wolframite-type InTaO4; r2SCAN; calculated energy gap 4.3 eV
SrCaSe2 (R-3m, no. 166); r2SCAN+rVV10; calculated energy gap 2.5 eV
Rb3Ca2VMo2O12 (C2/c, no. 15); DD-RSH-CAM with spin-orbit coupling; calculated energy gap 7.0 eV
RbK2InBi2 (Ibam); HSE06; calculated energy gap 0.6 eV
Li2BiSbSe4 (C2); HSE06; calculated energy gap 0.6 eV
OF2 (Aea2, no. 41); HSE06; calculated energy gap 5.5 eV
CdGaAsS (Pmn2_1, no. 31); r2SCAN; calculated energy gap 1.0 eV
TiWAs2 (P-6m2, no. 187); PBEsol; calculated energy gap 0.0 eV
Re3H (P-3m1, no. 164); r2SCAN; calculated energy gap 0.0 eV
LN-type ZnTiO3; QSGW; calculated energy gap 5.8 eV; vs experiment: ZnTiO3 (R-3): band gap 3.1 eV
Ga3AsS3 (Cm, no. 8); r2SCAN+rVV10; calculated energy gap 1.3 eV
Cu2Si2As3P (Pmn2_1, no. 31); r2SCAN; calculated energy gap 0.0 eV
YSbSe3 (Pnma, no. 62); r2SCAN; calculated energy gap 1.1 eV
SrO2 (P3_121, no. 152); HSE06; calculated energy gap 5.2 eV
Hf3TiTe2 (P4mm, no. 99); r2SCAN+D4; calculated energy gap 0.0 eV
KHI2 (I4/mcm); r2SCANh; calculated energy gap 4.8 eV
zinc-blende MnSe; HSE06; calculated energy gap 3.3 eV; vs experiment: MnSe (F-43m): band gap 3.4 eV (film)
Cd4AsP3 (P2_1, no. 4); r2SCAN+rVV10; calculated energy gap 0.7 eV
CsMoBr4 (P2_1/c, no. 14); r2SCAN; calculated energy gap 2.3 eV
BeCP2 (I-42d); r2SCAN+rVV10; calculated energy gap 1.4 eV
HfTi2SnO7 (Cm, no. 8); HSE06; calculated energy gap 2.5 eV
SiPF7 (P2_13, no. 198); r2SCAN; calculated energy gap 6.6 eV
RuC2O2F2 (Cmce, no. 64); HSE06; calculated energy gap 3.2 eV
CuSiSe (P-3m1, no. 164); HSE06; calculated energy gap 0.0 eV